Within HSE, Sr2TiSnO6 in I4/m (at 2 GPa) is found to have a computed band gap of 4.58 eV.
PbTe in Cmcm was studied in rev-vdW-DF2, where its volume equals 33.9 Å³ per atom. Experimentally, PbTe (Fm-3m) has a volume of 33.90 Å³/atom (diffraction).
Within GGA-PBEsol, a sheet of InS is found to have a computed band gap of 1.88 eV.
zirconium orthogermanate in Cmmm, No. 65 was studied in LAK, where its computed smallest direct gap equals 2.214 eV.
GaIn₂AsSb₂ in C2, No. 5 (C2 order with 56% unlike pairs) was studied in PET-MAD-S 1.6 (machine-learned potential), where its volume equals 25.0 Å³ per atom.
gadolinium orthoaluminate in R3̄c, No. 167 (+1% uniaxial strain along [1-100]) was studied in GGA-PBE (remark: doubtful: the cells may differ in a second way, such as a distortion that only some of them made, so their differences needn't come from the stated change), where its a-axis lattice constant equals 5.371 Å, its cell length c equals 12.88 Å, its density equals 7.245 g/cm³, its mean nearest-neighbor separation equals 1.986 Å, its minimum first-shell distance around O equals 1.901 Å and its longest O–neighbour distance in the first coordination sphere equals 1.941 Å. In the lab, unstrained GdAlO3 (perovskite, Pnma) shows a density of 7.44 g/cm³.
AuBNBr in P3m1 was studied in rev-vdW-DF2, where its avg. Fermi velocity v_F equals 1.994 10⁵ m/s.
Within SCAN, GaSc₃C in Pm3̄m, No. 221 is found to have a formation energy per atom of -0.80 eV per atom.
Ir₃Mn in Cmcm, No. 63 was studied in GGA-PBEsol, where its a-axis lattice constant equals 5.380 Å, its b equals 9.325 Å, its cell length c equals 4.266 Å, its density equals 19.60 g/cm³, its mean nearest-neighbor separation equals 2.625 Å and its minimum first-shell distance around Ir equals 2.625 Å.
A free-standing 2D crystal of NbSeTe was studied in r²SCAN, where its frequency of the lowest Γ-point optical mode (negative values denote imaginary frequencies) equals 104.6 1/cm.
Al3GaP4 in P-43m (+1.5% uniaxial strain along [001]) was studied in GFN1-xTB (tight binding), where its volume equals 21.8 Å³ per atom.
CuLuNCl in P3m1, No. 156 was studied in revPBE, where its volume equals 18.4 Å³ per atom.